Compound, Symmetry, Case, experimental value, Functional, Remark, Result
GaPOS3, "P1, #1", +1.2% uniaxial deformation along [001], -, r²SCAN, -, unit cell dimension a 5.282 angstrom; lattice parameter b 5.626 angstrom; unit cell dimension c 5.747 angstrom; volumetric mass density 2.772 g/cc; ⟨dNN⟩ 1.856 angstrom; minimum distance from S to its nearest neighbors 2.043 angstrom
Cd4HgS4Se, "R3m, #160", -, -, r²SCAN, -, volumetric mass density 5.439 g/cc; ⟨dNN⟩ 2.560 angstrom; unit cell dimension a 4.198 angstrom; unit cell dimension c 51.47 angstrom; avg. NN distance at the Hg site (4 neighbors) 2.619 angstrom
Mg2V2Zr, "I4/mmm, #139", -, -, PET-OMAD-S (machine-learned potential), not the ground state, E_form 0.36 eV/atom
ZnTiF6 (zinc hexafluorotitanate), "Fm-3m, #225", -, -, PET-MAD-S 1.6 (machine-learned potential), -, bulk modulus B 89 GPa
HfTiSe2Te2, Pm, +1% biaxial strain in the (100) plane, -, r2SCAN+D3(BJ), -, unit cell dimension a 6.420 angstrom; lattice parameter b 3.795 angstrom; unit cell dimension c 6.572 angstrom; volumetric mass density 6.633 g/cc; ⟨dNN⟩ 2.661 angstrom; minimum distance from Te to its nearest neighbors 2.800 angstrom
CoPdAg2In, "P3m1, #156", +1.6% (0001) biaxial strain, -, r²SCAN, -, lowest optical-branch frequency at the BZ center (negative for an imaginary mode) 85.82 cm-1
Zr3In2Zn, "P4/mmm, #123", -, -, HSE06, -, average volume per atom 20.7 Å³ per atom
LaCaSi4, "I-4m2, #119", -, -, PBEsol, -, "average DOS within approximately ±0.2 eV of the Fermi level 0.375 states/eV per atom; direction-averaged ωp 4.153 eV; bare in-plane plasma frequency ωp,ab 4.670 eV; Drude plasma energy ħω_p along the c axis 2.852 eV; (ρλ)_avg over directions 18.24 10⁻¹⁶ Ω m²; resistivity–mean free path product in the basal plane 15.79 10⁻¹⁶ Ω m²"
Li2AuAs, P63/mmc, -, -, PET-OMat-S (machine-learned potential), -, average volume per atom 17.2 Å³ per atom
LaPd2Au, P4/mmm, -, -, r²SCAN, -, unit cell dimension a 4.354 angstrom; unit cell dimension c 4.120 angstrom; volumetric mass density 11.67 g/cc; ⟨dNN⟩ 2.997 angstrom
In3Al2As3Sb2, "R3m, #160", +3% (10-10) biaxial strain, -, MACE-MPA-0 (machine-learned potential), -, average volume per atom 30.7 Å³ per atom
BiVO4 (bismuth vanadate), "C2, #5", -, BiVO4 (Pbcn): volume 13.51 Å³/atom (diffraction), SevenNet-0+D3(BJ) (machine-learned potential), -, average volume per atom 15.0 Å³ per atom